Calculated properties

Compound  Symmetry  Case  Functional  Remark  Result  experimental value
Ba2SrHgO4  P2/m, monoclinic  -  SCAN+rVV10  -  average volume per atom 19.0 Å³/atom  -
Nb4Si3  I4/mmm  -  r²SCAN  -  E_f -0.39 eV atom⁻¹  -
MgTlO6Cl  P312, trigonal  -  r²SCAN  doubtful: two programs disagree under PBEsol  average volume per atom 10.9 Å³/atom  -
ordered Mg0.5Cd0.5Se  P-4m2, tetragonal  -  PBEsol+D3(BJ)  -  c33 60.85 GPa; c44 20.06 GPa; νH 0.382; speed of sound (longitudinal, polycrystalline) 3.963 km s⁻¹; polycrystalline shear wave velocity 1.734 km s⁻¹; ΘD (elastic) 194.5 K  -
Mg3Cd2ZnSe6  P3m1, trigonal  -  PET-OMat-S (machine-learned potential)  -  polycrystalline shear modulus in the Voigt-Reuss-Hill approximation 16.69 GPa; Hill-averaged Young's modulus 44.66 GPa; c11 68.86 GPa; c12 36.83 GPa; c13 31.44 GPa; c33 76.54 GPa  -
Ta2Co3Ir  R-3m  -  SCAN  doubtful: it includes the strain energy of another functional's geometry  E_f -0.32 eV atom⁻¹  -
rutile SnO2  P42/mnm, tetragonal  -  r²SCAN  -  c33 436.4 GPa; c44 99.98 GPa; νH 0.295; speed of sound (longitudinal, polycrystalline) 7.031 km s⁻¹; polycrystalline shear wave velocity 3.793 km s⁻¹; ΘD (elastic) 548.4 K  C33 = 449 GPa (single crystal, ultrasonic pulse superposition), C44 = 103.1 GPa (cassiterite (rutile structure), 298 K), Poisson's ratio = 0.29 (single crystal, Voigt-Reuss-Hill average of ultrasonic elastic constants), longitudinal speed of sound = 7.02 km/s (rutile), transverse speed of sound = 3.84 km/s (rutile), Debye temperature = 563 K (rutile)
W3Au  Pm-3n, cubic  +0.8% axial strain in the [111] direction  EAM (force field)  -  average volume per atom 17.1 Å³/atom  -
Tl2SCl4Br2  I4/mmm, tetragonal  -  GGA-PBEsol  -  polycrystalline shear modulus in the Voigt-Reuss-Hill approximation 9.85 GPa; Hill-averaged Young's modulus 25.44 GPa; c11 35.31 GPa; c12 10.15 GPa; c13 15.40 GPa  -
urea phase IV (CH4N2O)  -  under 0.5 GPa  r2SCAN+D3(BJ)  -  frequency of the lowest Γ-point optical mode (negative values denote imaginary frequencies) 91.25 cm⁻¹  -
SrCu2GeSb2  P-3m1, trigonal  -  PET-MAD-S 1.6 (machine-learned potential)  -  average volume per atom 22.5 Å³/atom  -
Pt3Co5Pd2  P3m1, trigonal  -  EAM (force field)  -  average volume per atom 13.0 Å³/atom  -
Cd5SnS5Se  P3m1, trigonal  keeping the Pb5SnS5Se lattice  HSE  -  theoretical lowest direct band-gap energy E_dir 1.213 eV  -
PtAgCu2  Pmm2, orthorhombic  -  SevenNet-0 (machine-learned potential)  -  polycrystalline shear modulus in the Voigt-Reuss-Hill approximation 35.63 GPa; Hill-averaged Young's modulus 98.64 GPa; νH 0.384; speed of sound (longitudinal, polycrystalline) 3.937 km s⁻¹; polycrystalline shear wave velocity 1.708 km s⁻¹; ΘD (elastic) 234.9 K  -
K4Au2PBi  Amm2, orthorhombic  -  DD-r2SCANH  -  theoretical bandgap 1.79 eV  -
SrSn3Ti4O12  Amm2  at 12 GPa  r²SCAN  -  maximum first-shell bond length around tin 2.425 Å; relative volume change -13.07 %  -
PbB2ZrO6  R-3, rhombohedral  -  GGA-PBEsol  -  c13 82.35 GPa; c33 106.9 GPa; c44 35.73 GPa; νH 0.321; speed of sound (longitudinal, polycrystalline) 5.549 km s⁻¹; polycrystalline shear wave velocity 2.850 km s⁻¹  -
LiPt4PdSb  P4/mmm, tetragonal  -  r²SCAN  -  mass density 14.63 g/cm3; ⟨dNN⟩ 2.706 Å; lattice parameter a 3.897 Å; c lattice constant 7.588 Å; mean distance between the lithium site and the 12 closest atoms 2.752 Å  -
ordered In0.6Ga0.4Sb  C2/m, monoclinic  -  PET-MAD-S 1.6 (machine-learned potential)  -  polycrystalline shear modulus in the Voigt-Reuss-Hill approximation 23.42 GPa; Hill-averaged Young's modulus 61.25 GPa; νH 0.308; speed of sound (longitudinal, polycrystalline) 3.492 km s⁻¹; polycrystalline shear wave velocity 1.840 km s⁻¹; ΘD (elastic) 206.2 K  -
B20 NiSi  P213, cubic  -  GGA-PBEsol  -  DOS within ~0.2 eV of EF 0.332 states/eV per atom  -
La2Rh3Zn  R-3m, rhombohedral  -  GGA-PBEsol  -  frequency of the lowest Γ-point optical mode (negative values denote imaginary frequencies) 77.29 cm⁻¹  -
Cu3Sb  P63/mmc, hexagonal  -  r²SCAN  -  mass density 8.873 g/cm3; ⟨dNN⟩ 2.614 Å; lattice parameter a 5.668 Å; c lattice constant 4.203 Å; mean distance between the antimony site and the 12 closest atoms 2.800 Å  -
ZrNi3Ge2Si2  Pm, monoclinic  applied [010]–[100] shear of +5.4%  SevenNet-l3i5 (machine-learned potential)  -  strain-induced change in total energy 6.069 meV/atom; shearing stress 2.441 GPa  -
Pd3Cd7  Im-3m, cubic  -  GGA-PBEsol  doubtful  DOS within ~0.4 eV of EF 0.399 states/eV per atom  -
Nb5Mo  Cmmm, orthorhombic  under 16 GPa  SevenNet-0 (machine-learned potential)  -  average volume per atom 16.6 Å³/atom  -
Re3Pt12Cu  P4/mmm, tetragonal  -  PBEsol+SOC  -  DOS within ~0.4 eV of EF 1.096 states/eV per atom  -
In3Ga2AlP6  Pm  -  GGA-PBEsol  -  effective mass of electrons 0.10 m_0  -
Mg2LaTaO6  R-3  at 7.5 GPa  HSE  -  theoretical bandgap 5.98 eV  -
Ag2Cr2SnS6  C2, monoclinic  -  r²SCAN  -  E_f -0.65 eV atom⁻¹  -
IrCo2Cu2Al  Imm2, orthorhombic  under 6 GPa  GGA-PBEsol  -  DOS within ~0.2 eV of EF 1.041 states/eV per atom; spin polarisation near the Fermi level -46.28 %; largest atomic spin magnetic moment 1.175 Bohr magnetons  -
Mn3Cu5  P2/m, monoclinic  -  GGA-PBEsol  -  mass density 8.508 g/cm3; ⟨dNN⟩ 2.502 Å; lattice parameter a 5.149 Å; lattice parameter b 3.528 Å; c lattice constant 5.186 Å; conventional unit cell angle β 91.17 °  -
B-Ta2O5  -  +1.5% (001) biaxial strain, out-of-plane dimension fixed  r²SCAN  -  strain-induced change in total energy 5.616 meV/atom; average in-plane normal stress (+ tensile, − compressive) 5.338 GPa  -